Calculated properties

According to PBEsol, Si substituting for Al (next to 4 As) in In2AlPAs2 in P1 (1 in 4) has a calculated HOMO-LUMO gap of 0.000 eV. According to HSE06, the (001) face of tetragonal FePt$_2$ in I4/mmm, no. 139 (5.7 Å thick layer) has a magnetization M of 1.40 μB per atom. At the r2SCAN level, the (100) face of monoclinic Pd$_2$AuAg$_2$In$_2$ in C2/m, no. 12 (9.1 Å thick layer) (remark: doubtful: the cells may differ in a second way, such as a distortion that only some of them made, so their differences needn't come from the stated change) shows an E$_{vac}$ − E$_F$ of 4.16 eV. According to HSE06, orthorhombic AgCuAl$_2$Se$_4$ in Amm2, no. 38 has a heat of formation of -0.76 eV atom⁻¹. According to r2SCAN, triclinic CrV$_2$S$_4$ in P$\bar{1}$, no. 2 has a highest spin moment of any atom of 2.764 μ_B. According to PET-OMat-S (machine-learned potential), monoclinic Ba$_4$SnTe$_3$S$_{12}$ in Pm, no. 6 has a heat of formation of -0.92 eV atom⁻¹. According to HSE06, the (100) face of monoclinic Sr$_2$SnS$_3$ in C2/c, no. 15 (12.6 Å thick layer) has a calculated lowest direct band-gap energy E$_{dir}$ of 1.954 eV. According to r2SCAN, tetragonal MgRh$_4$Ge$_6$ in I$\bar{4}$2m, no. 121 has a DOS near E$_F$ (about ±0.4 eV) of 0.204 states/eV per atom. At the r2SCAN level, the point defect V$_\text{Ge}^{×}$ (site 4 of 4) in tetragonal SnSi$_2$Ge$_3$ in P$\bar{4}$m2, no. 115 (24-atom simulation cell, with respect to the elemental phases) (remark: doubtful) shows an E$_f$ of 1.39 eV. At the r2SCAN level, O substituting for C (next to 4 Nb and 1 Ta) in TaNbC2 in P-3m1 (25% O) shows a DOS near E$_F$ (about ±0.4 eV) of 0.490 states/eV per atom. As measured, undoped LuVO4 (I41/amd) has a band gap of 3.76 eV (optical absorption). According to HSE06, the point defect Na$_\text{V}$ in monoclinic LuVO$_4$ in C2/c, no. 15 (1/4 substitution) has a calculated width of the largest electronic gap close to E$_F$ of 2.955 eV, a calculated HOMO-LUMO gap of 2.955 eV, a total spin moment m$_s$ of the cell of 4 μ_B and a highest spin moment of any atom of 0.815 μ_B. According to r2SCAN, GdCoC2 in Cc has a magnetization M of 1.75 μB per atom. At the r2SCAN level, Ir substituting for Al in NiAs-type AlP in P63/mmc (4.17% Ir) shows an a-axis lattice constant of 3.605 angstrom, a length of lattice vector c of 5.661 angstrom, an average distance from the dopant site to its 6 nearest neighbors of 2.466 angstrom and a volume change per atom of -0.386 %. At the r2SCAN+rVV10 level, tetragonal FePt$_2$Ni in I$\bar{4}$m2, no. 119 shows a magnetization M of 1.19 μB per atom. According to HSE06, a slab model of the (10$\bar{1}$1) surface of Mg$_8$Ag$_6$Sn (film thickness ~13 Å, plane indexed on the ordered lattice, Pd replacing the outermost Ag atoms) has a DOS near E$_F$ (about ±0.2 eV) of 0.345 states/eV per atom. According to r2SCAN, the point defect Co$_\text{Cu}$ in trigonal CaCuAs in P31m, no. 157 (1/9 substitution) has an a-axis lattice constant of 6.822 angstrom, a length of lattice vector c of 4.193 angstrom, an average distance from the dopant site to its 12 nearest neighbors of 2.958 angstrom and a volume change per atom of -0.086 %. At the HSE06 level, the (110) surface of wolframite-type ScTaO4 in P2/c (7.3 Å film) shows an E$_{vac}$ − E$_{CBM}$ of 2.65 eV. According to r2SCAN+D3(BJ), S substituting for I in Bi2Se2ClI in P3m1 (1 in 4) has a total spin moment m$_s$ of the cell of 1 μ_B and a highest spin moment of any atom of 0.309 μ_B. According to HSE06, the (010) face of monoclinic Mg$_3$SeTe$_2$ in Cc, no. 9 (13.3 Å thick layer) has an E$_{vac}$ − E$_{CBM}$ of 3.06 eV. According to HISS, the (110) surface of Mg3ZnAl in C2/m (4.2 Å film) (remark: doubtful: it includes the strain energy of another functional's geometry) has a surface formation energy of 0.71 J/m^2. At the vdW-DF-cx level, monoclinic Ba$_5$LaO$_6$ in C2/m, no. 12 shows a DOS near E$_F$ (about ±0.4 eV) of 0.181 states/eV per atom. At the r2SCAN level, NbW2Mo in F-43m shows an atomic volume of 16.2 Å^3/atom. At the r2SCAN level, orthorhombic In$_2$GeSTe$_2$ in Fmm2, no. 42 shows a DOS near E$_F$ (about ±0.4 eV) of 0.365 states/eV per atom. According to rMS-RPBEl, cubic Zr$_4$Au$_4$AlGa$_3$ in P$\bar{4}$3m, no. 215 (remark: doubtful: it includes the strain energy of another functional's geometry) has a heat of formation of -0.68 eV atom⁻¹. According to HSE06, the point defect Bi$_\text{Sb}$ (next to 4 In) in rhombohedral In$_4$AlAs$_3$Sb$_2$ in R3m, no. 160 (1/8 substitution) has a DOS near E$_F$ (about ±0.4 eV) of 0.034 states/eV per atom. According to MACE-MPA-0 (machine-learned potential), tetragonal ZrNi$_4$P$_2$ in P4$_2$/mnm, no. 136 has an atomic volume of 12.4 Å^3/atom. According to PBEsol, the point defect In$_\text{Sb}$ in famatinite-type Cu$_3$SbSe$_4$ (1/4 substitution) has a substitution energy of -1.06 eV. At the HSE06 level, the (001) surface of MoNi3 in Pmmn (4.4 Å film) shows a calculated energy gap of 0.00 eV. At the HISS level, the (010) face of monoclinic BaV$_2$O$_6$ in C2/m, no. 12 (7.5 Å thick layer) (remark: doubtful: it includes the strain energy of another functional's geometry) shows a surface formation energy of 0.28 J/m^2. At the HSE06 level, the (100) face of monoclinic Au$_9$Sn in C2/m, no. 12 (4.7 Å thick layer) shows a calculated energy gap of 0.00 eV. At the r2SCAN level, the (11$\bar{2}$0) face of rhombohedral Co$_2$Pd$_2$Ni$_3$ in R3m, no. 160 (5.1 Å thick layer) (remark: doubtful) shows a DOS near E$_F$ (about ±0.2 eV) of 0.794 states/eV per atom. At the r2SCAN+rVV10 level, hexagonal YNi$_6$Ge$_6$ in P6/mmm, no. 191 shows a DOS near E$_F$ (about ±0.4 eV) of 0.502 states/eV per atom.